According to HSE06, TaMgLaCaO6 [No. 7] has a calculated minimum direct band gap of 5.97 eV, a bandgap calculated with spin–orbit coupling (SOC) of 5.89 eV, a theoretical density of 6.47 g/cm³ and an energy above the convex hull of competing phases of -16 meV atom⁻¹. In the lab, Cu3AsS4 (Pmn21) shows a smallest direct gap of 1.44 eV (optical and photocurrent spectra) and a band gap of 1.36 eV. According to HSE06, Cu3AsS4 [Pmn21] has a calculated minimum direct band gap of 0.93 eV and a bandgap calculated with spin–orbit coupling (SOC) of 0.93 eV.